calcite-type GaBO3
functional: HSE06
remark: without LO-TO splitting
highest Γ-point phonon frequency: 1271 cm^-1

pyrochlore Sm2Ti2O7
functional: GGA-PBEsol
remark: without LO-TO splitting
highest Γ-point phonon frequency: 746 cm^-1

lithium gadolinium oxide (LiGdO2) (space group #62)
functional: r²SCAN
remark: without LO-TO splitting
highest Γ-point phonon frequency: 662 cm^-1

hexagonal La2O3
functional: HSE06
remark: without LO-TO splitting
highest Γ-point phonon frequency: 449 cm^-1
measured: highest zone-centre phonon 408 cm⁻¹ (single crystal, Raman spectroscopy)

ordered In0.5GaAl0.5O3 (space group #15)
functional: r²SCAN
remark: without LO-TO splitting
highest Γ-point phonon frequency: 759 cm^-1

strontium gallium oxide (Sr3Ga2O6) (space group #139)
functional: HSE06
remark: without LO-TO splitting
highest Γ-point phonon frequency: 659 cm^-1

zircon-type ZrSiO4
functional: r²SCAN
remark: without LO-TO splitting
highest Γ-point phonon frequency: 1011 cm^-1
measured: highest zone-centre phonon 1008 cm⁻¹ (zircon, tetragonal, Raman spectroscopy)

dysprosium chromium oxide (Dy3CrO6) (space group #148)
functional: r²SCAN
remark: without LO-TO splitting
highest Γ-point phonon frequency: 637 cm^-1

calcium molybdenum oxide (Ca2MoO4) (space group #61)
functional: HSE06
remark: without LO-TO splitting
highest Γ-point phonon frequency: 746 cm^-1

AuScO2 (space group P63/mmc)
functional: r²SCAN
remark: without LO-TO splitting
highest Γ-point phonon frequency: 694 cm^-1

nickel oxide (NiO2) (space group #166)
functional: r2SCAN+U
remark: without LO-TO splitting
highest Γ-point phonon frequency: 691 cm^-1

yttrium tantalum oxide (YTa7O19) (space group #188)
functional: r²SCAN
remark: without LO-TO splitting
highest Γ-point phonon frequency: 991 cm^-1

zirconium tungsten nitride (Zr3WN6) (space group #36)
functional: r²SCAN
remark: without LO-TO splitting
highest Γ-point phonon frequency: 943 cm^-1

wolframite InTaO4 (space group P2/c)
functional: r²SCAN
remark: without LO-TO splitting
highest Γ-point phonon frequency: 817 cm^-1
measured: highest zone-centre phonon 829 cm⁻¹ (powder, Raman scattering)

In6WO12 (space group R-3)
functional: HSE06
remark: without LO-TO splitting
highest Γ-point phonon frequency: 839 cm^-1

neptunium niobium oxide (NpNbO4) (space group #15)
functional: r²SCAN
remark: without LO-TO splitting
highest Γ-point phonon frequency: 723 cm^-1

gallium titanium oxide (Ga4TiO8) (space group #12)
functional: r²SCAN
remark: without LO-TO splitting
highest Γ-point phonon frequency: 801 cm^-1

ilmenite-type MgMnO3
functional: r2SCAN+U
remark: without LO-TO splitting
highest Γ-point phonon frequency: 689 cm^-1

BaLa2ZnO5 (space group I4/mcm)
functional: HSE06
remark: without LO-TO splitting
highest Γ-point phonon frequency: 630 cm^-1